formula; space group; system; experiment; theory; remark; result
tetragonal Cu2InBS4; I-4, tetragonal; -; -; AMSET without the carriers' screening of phonons (r2SCAN's bands fitted to HSE06's, with spin-orbit coupling); -; "n-type carrier mobility at 600 K computed with AMSET 99 cm²/(V s); AMSET power factor at 600 K and optimal electron doping 5.6 μW/(cm K²); AMSET-predicted Seebeck coefficient α at 600 K for 10¹⁹ cm⁻³ electron doping -213 μV K⁻¹; peak dimensionless figure of merit for electron carriers at 600 K with an assumed phonon thermal conductivity κ_ph 0.28; electron mobility μ_e at 600 K along the second-highest-mobility axis (AMSET) 102 cm²/(V s); 1/τ_POP (electrons, pure crystal, 600 K) 57.0 per ps"
wurtzite-stannite Cu2CdSiSe4; -; -; -; DFT (r2SCAN); -; r2SCAN electronic dielectric constant 8.13
titanite-type CaAlSiO4F; -; -; volume 10.75 Å³/atom (diffraction); DFT (r2SCAN); -; volume per atom 11 Å³/atom
monoclinic RbO3; P2_1, monoclinic; -; -; r2SCAN+rVV10; the magnetic order is undecided; magnetization M 0.0 μ_B/atom
trigonal InSnO3; P-31m, trigonal; -; -; Boltzmann equation in r2SCAN; -; "lattice thermal conductivity anisotropy ratio κ_max/κ_min at 300 K (BTE, r2SCAN) 2.49; 300 K lattice thermal conductivity (LTC) in the lowest-κ direction from r2SCAN Boltzmann transport calculations 9.95 W/m·K; average frequency-normalised phonon broadening at 300 K at the r2SCAN level 0.9 %; Tr(κ_L)/3 at 300 K from DFT (r2SCAN) and the Boltzmann transport equation 19.84 W/m·K"
monoclinic GaAl3N4; Cm, monoclinic; -; -; DFT (r2SCAN); -; "a-axis lattice thermal conductivity at 300 K (r2SCAN, phonon BTE) 126.47 W/m·K; b-axis lattice thermal conductivity at 300 K from the Boltzmann transport equation with r2SCAN 172.89 W/m·K; c-axis lattice thermal conductivity at 300 K from the Boltzmann transport equation with r2SCAN 140.40 W/m·K; phonon MFP at 50% of cumulative κ_L at 300 K from the Boltzmann transport equation with r2SCAN 568.9 nm; directionally averaged lattice thermal conductivity κ_l at 300 K for a monoisotopic composition (Peierls–Boltzmann equation, r2SCAN) 150.81 W/m·K; four-phonon contribution to the total scattering rate of heat-carrying phonons at 300 K (BTE, r2SCAN) 2.0 %"
monoclinic Ca4PBr5; C2/m, monoclinic; temperature: 300, bands: hse06, carriers: electrons, doping: 19; -; perturbation theory (r2SCAN); -; high-frequency dielectric constant used as input to AMSET 3.6
tetragonal K2CdGeS4; I-42m, tetragonal; element: Cd; -; DFT-PBEsol; -; "change of ¹¹³Cd's mean shielding with volume 10.75 ppm per %; largest ¹¹³Cd chemical shielding span (Ω = σ_33 − σ_11) 59 ppm"